Simulation summary

When CaF2 (space group Pnma) is calculated with hybrid DFT (HSE06), the computed smallest valence-to-conduction band gap at the same k-point is 9.599 eV. When CaF2 (Fm-3m) is measured, the smallest direct gap is 12.1 eV (far-UV reflectance).
When 3R-tungsten(IV) sulfide (space group R3m) is calculated with HSE06@PBE, the computed smallest valence-to-conduction band gap at the same k-point is 2.404 eV. When WS2 (R3m) is measured, the smallest direct gap is 2.06 eV (3R, 77 K, A exciton transition energy, exciton binding not added).
We ran GW (G0W0@PBE) on trigonal ordered Mg0.25Zn0.75S0.5Se0.5 (space group P3m1) (at 8 GPa) and found that its computed smallest valence-to-conduction band gap at the same k-point is 3.364 eV.
We ran HSE06@PBE on Bi2InGaO6 (space group P-6m2) (on the lattice of Lu2InGaO6) and found that its computed smallest valence-to-conduction band gap at the same k-point is 3.199 eV.
When orthorhombic ordered GaAs0.25P0.75 (space group Amm2) is calculated with HSEsol, the computed smallest valence-to-conduction band gap at the same k-point is 1.879 eV.
When sillimanite (Al2O5Si) is calculated with mBJ, the computed smallest valence-to-conduction band gap at the same k-point is 7.192 eV. Experimentally, it has a band gap of 9.1 eV (single crystal, XPS valence edge plus core-level electron energy loss onset).
We ran DFT (LDA) on monoclinic Ca3O6S (space group P2_1/m) (in the unit cell of Pb3SO6) and found that its computed smallest valence-to-conduction band gap at the same k-point is 2.118 eV.
We ran DFT (PBE) on monoclinic ordered Si2.5Ge0.5N4 (space group Pm) (+1% (001) biaxial strain) and found that its computed smallest valence-to-conduction band gap at the same k-point is 3.987 eV.
When trigonal ordered Ga0.5Al0.5N (space group P3m1) ((10-10) plane strained biaxially by -2.4%, remaining dimensions unchanged) is calculated with HSE06@PBE, the computed smallest valence-to-conduction band gap at the same k-point is 4.230 eV.
We ran PBE+D3(BJ) on tetragonal ordered Zn0.25Cd0.75Se (space group I-42m) (under uniaxial strain of -0.8% in the [110] direction) and found that its computed smallest valence-to-conduction band gap at the same k-point is 0.685 eV.
We ran GW (G0W0@PBE) on In2GeSiO7 (space group Cm) (+3.6% biaxial strain in the (001) plane) and found that its computed smallest valence-to-conduction band gap at the same k-point is 3.916 eV.
When rhombohedral ordered Sn0.5Ge0.5Te (space group R-3m) is calculated with PBE0, the computed smallest valence-to-conduction band gap at the same k-point is 1.049 eV.